| Crystal | Space group | Case | Functional | Remark | Result | observed |
|---|---|---|---|---|---|---|
| ordered Ba$_{0.5}$Sr$_{0.5}$ZrO$_3$ | I$\bar{4}$2m | - | LDA (VWN) | - | calculated smallest direct gap 3.460 eV | - |
| BaCu$_2$Se$_2$ | I4/mmm | - | DFT (PBE) | - | volume 21.8 Å³/atom | volume = 21.52 Å³/atom (diffraction) |
| PtS | P42/mmc | -3% biaxial strain in the (100) plane | MACE-MPA-0 (machine-learned potential) | - | lowest optical phonon at the zone centre (negative if imaginary) 91.71 cm⁻¹ | - |
| CsNbF$_6$ | R$\bar{3}$ | ε_[0001] = -1%, uniaxial | optB88-vdW | - | volume 17.2 Å³/atom | unstrained CsNbF6 (R-3): volume = 18.22 Å³/atom (diffraction) |
| Al$_3$NPAs | P3m1 | - | SevenNet-l3i5 (machine-learned potential) | without LO-TO splitting | top optical phonon 723 cm-1 | - |
| B2 AlRh | - | - | DFT (PBEsol) | - | density of states within about 0.2 eV of the Fermi level 0.259 states/eV per atom; mean Fermi velocity 5.242 10⁵ m/s | - |
| Ti$_3$VCN$_3$ | Amm2 | - | DFT (PBE) | - | density of states within about 0.2 eV of the Fermi level 0.432 states/eV per atom | - |
| NdFeAuSi$_3$ | P$\bar{6}$m2 | - | DFT (PBE) | - | calculated band gap 0.00 eV | - |
| ordered Ga$_{0.5}$Al$_{0.5}$Bi | P$\bar{4}$m2 | - | DFT (PBEsol) | doubtful | shear modulus (Hill average) 18.61 GPa; Young's modulus (Hill average) 48.70 GPa; elastic constant C11 73.41 GPa; elastic constant C12 20.31 GPa; elastic constant C13 33.72 GPa; elastic constant C33 59.20 GPa | - |
| LiH | Fm-3m | +1.8% shear strain between [110] and [001] | HSE06@PBE | - | calculated smallest direct gap 3.970 eV | - |
| BaMnSb2 | I4/mmm | at 2 GPa | DFT (r2SCAN) | - | net moment 0.00 μB/atom | - |
| CdSiN2 | P-6m2 | - | DFT (r2SCAN) | - | density 5.496 g/cm³; mean distance to the nearest neighbour 2.118 Å; lattice constant a 3.668 Å; lattice constant c 4.370 Å; mean distance from the Cd site to its 5 nearest neighbours 2.145 Å | - |
| SnO | - | sheet | DFT (PBEsol) | - | calculated band gap 2.11 eV | - |
| Cd$_2$Zn$_5$O$_7$ | R3m | - | mBJ | - | mean electron mass 0.33 m_e | - |
| ordered CuIn$_{0.5}$Ga$_{0.5}$O$_2$ | P2/m | ε_[100] = -3%, uniaxial | DFT-LDA | - | volume 11.7 Å³/atom | - |
| marcasite-type OsP$_2$ | Pnnm | ε_[100] = -2%, uniaxial | MACE-MPA-0 (machine-learned potential) | - | energy relative to the unstrained cell 5.361 meV/atom; uniaxial stress, positive in tension -5.754 GPa | - |